| Crystal | Symmetry | Case | Functional | Remark | Calculated band-gap energy [eV] | experiment |
|---|---|---|---|---|---|---|
| YSc2N3 | Cmcm | -0.75% uniaxial strain along [010] | HSE06 | - | 1.5 | - |
| ordered Mg0.2Zn0.8S | R3m | at 16 GPa | WC | - | 2.7 | - |
| Ta2NbWO8 | C2/m | Immm order | PBE | - | 0.0 | - |
| Y2HfTiO7 | Cm | +0.5% biaxial strain in the (100) plane | PBEsol | - | 4.2 | - |
| W3MoS4Se4 | P3m1 | -3% biaxial strain in the (0001) plane, other dimensions held | PBE+D3(BJ) | - | 0.7 | - |
| InGaSSe | P-6m2 | +1.5% biaxial strain in the (0001) plane | HSE06@PBE | - | 1.0 | - |
| ZrS | P4/nmm | -1.5% biaxial strain in the (001) plane | revPBE | - | 0.0 | unstrained ZrS (NaCl type, Fm-3m): band gap 0 eV (a metal, no gap) |
| ordered GaP0.5As0.5 | F-43m | - | HSE06@PBE | - | 1.9 | GaP0.5As0.5 (alloy, F-43m): band gap 2.0 eV (300 K) |
| ordered Na0.75Li0.25S | P-3m1 | -1.2% biaxial strain in the (0001) plane | HSE06@PBE | - | 2.3 | - |
| ordered Ga0.5Al0.5As | P3m1 | +2% biaxial strain in the (0001) plane, other dimensions held | mBJ | - | 1.3 | - |
| w-BN | P63mc | - | HSE06 | - | 6.7 | BN (hexagonal, P63/mmc): band gap 5.9 eV |
| AlBNAs | P3m1 | on the lattice of AlBNP | HSE06 | - | 0.0 | - |
| ordered Ge2.5Si0.5N4 | F-43m | - | GLLB-SC | - | 3.8 | - |
| Cd3PAs | P-6m2 | - | PBE | - | 0.0 | - |
| La2FeCoSi2 | P-4m2 | -1.5% biaxial strain in the (100) plane, other dimensions held | PBE | - | 0.0 | - |
| SrBi2O6 | P-31m | +1.5% uniaxial strain along [0001] | HSE06@PBE | - | 2.8 | unstrained SrBi2O6 (P-31m): optical gap 2.0 eV (diffuse reflectance) |
| Ga5AlN6 | Cm | +2.4% biaxial strain in the (010) plane, other dimensions held | HSE06@PBE | - | 2.9 | - |
| Mo3ReS6Se2 | Cm | +1.5% shear strain between [100] and [010] | optB88-vdW | - | 0.0 | - |
| CsRbClI | P4mm | -3.6% biaxial strain in the (001) plane | PBE0@PBE | - | 5.9 | - |
| ordered Ge0.5Sn0.5O | P21/m | - | HSE06@PBE | - | 0.8 | - |
| Sr2NiTeO6 | I4/m | - | MS2 | not the ground state | 1.4 | Sr2NiTeO6 (C2/m): band gap 3.97 eV (powder, diffuse reflectance) |
| Au2CuSn3 | P63/mmc | -1.5% biaxial strain in the (0001) plane | r²SCAN | - | 0.0 | - |
| Li2TaVO6 | R3 | on the lattice of Li2TaNbO6 | TPSS | - | 2.5 | - |
| ZrTiNbN3 | P3m1 | +1.8% shear strain between [11-20] and [0001] | r²SCAN | - | 0.0 | - |